crystal	symmetry	system	functional	remark	result	lab value
Bi2S3	P31c	-	HSE06	-	theoretical min. direct gap 1.861 eV; orientationally averaged effective hole mass (harmonic average) 1.408 m_0	Bi2S3 (Pnma): smallest direct gap = 1.7 eV (electrodeposited film)
Ar	R-3m	-	rVV10	-	theoretical bandgap 8.32 eV	Ar (fcc, Fm-3m): band gap = 14.19 eV
SrCuMnGe2	I-4m2	-	r2SCAN	without LO-TO splitting	maximum zone-center phonon frequency (no LO-TO splitting) 236 cm⁻¹	-
Ru2IrO6	P-3m1	ε_biax = -1.6% in the (0001) plane	MACE-MPA-0 (machine-learned potential)	-	mean atomic volume 9.7 Å³/atom	-
Ti8CoPd3	P4/mmm	+3% biaxial strain in the (110) plane, other dimensions held	PBEsol	-	magnetic moment 0.04 μB per atom	-
CoVO4	Cmmm	ε_biax = +1% in the (100) plane	r2SCAN	-	near-Fermi-level density of states (DOS, window half-width ≈ 0.2 eV) 0.363 states/eV per atom; energy difference ΔE with respect to the unstrained lattice 3.322 meV per atom; average in-plane stress (σxx + σyy)/2 (tensile > 0) 6.103 GPa	-
CoIr3	I4/mmm	same cell size and shape as CoPt3	PBEsol	-	magnetic moment 0.46 μB per atom	-
Hf2ZrSnS8	P1	at a pressure of 0.5 GPa	rev-vdW-DF2	doubtful	effective mass of electrons 0.49 m_0	-
Hg2GaBi5	Cm	-	PBEsol	-	E_form 0.06 eV per atom	-
In6NP4As	P3m1	-	BEEF-vdW	-	mean atomic volume 25.5 Å³/atom	-
LiGaSe2	I-42d	on the lattice of LiAlSe2	PBEsol	-	orientationally averaged effective hole mass (harmonic average) 0.427 m_0	-
MnCuGa2	P4/mmm	-	PBEsol	-	mean atomic volume 12.9 Å³/atom	-
moganite (SiO2)	-	+1.5% [010]/[001] shear strain	r2SCAN	-	theoretical min. direct gap 6.761 eV	unstrained SiO2 (P42/mnm): optical gap = 8.75 eV (single crystal, 290 K, optical absorption threshold)
PtW2Te3Se3	R3	-	LDA	-	near-Fermi-level density of states (DOS, window half-width ≈ 0.2 eV) 0.740 states/eV per atom	-
Ti3W2Rh	I4/mmm	I4/mmm-type order, 67% pairs of dissimilar atoms	LDA	doubtful: it includes the strain energy of another functional's geometry	energy relative to the ordered P4/mmm structure 12.62 meV per atom	-
Mo3Co4Sn2	P-3m1	+2.25% [1-100]/[0001] shear strain	HSE06	-	theoretical bandgap 0.00 eV	-
NiPtCuAl3	Pmm2	at 5 GPa	HSE06	-	near-Fermi-level density of states (DOS, window half-width ≈ 0.2 eV) 0.268 states/eV per atom	-
CePtSi	I41md	at a pressure of 4.5 GPa	HSE06	-	mean atomic volume 19.6 Å³/atom	-
Pb4Sn2S3Se3	Cm	-	r2SCAN	-	mean atomic volume 27.8 Å³/atom	-
Au5Al3	Cmmm	-	vdW-DF-C09	-	near-Fermi-level density of states (DOS, window half-width ≈ 0.2 eV) 0.260 states/eV per atom	-
CdZnSnO4	Pmma	uniaxial strain ∥ [001]: -3%	optB88-vdW	doubtful	orientationally averaged effective hole mass (harmonic average) 3.266 m_0	-
Heusler FeCo2Ge	Fm-3m	-1% biaxial strain in the (110) plane	r2SCAN	-	mean atomic volume 11.4 Å³/atom	-
Fe12Al3Ga	Imm2	ferromagnetic	r2SCAN	doubtful: it includes the strain energy of another functional's geometry	E_form -0.12 eV per atom	-
Fe2Co7Pt3	Cm	-3% biaxial strain in the (001) plane	r2SCAN	-	magnetic moment 1.62 μB per atom	-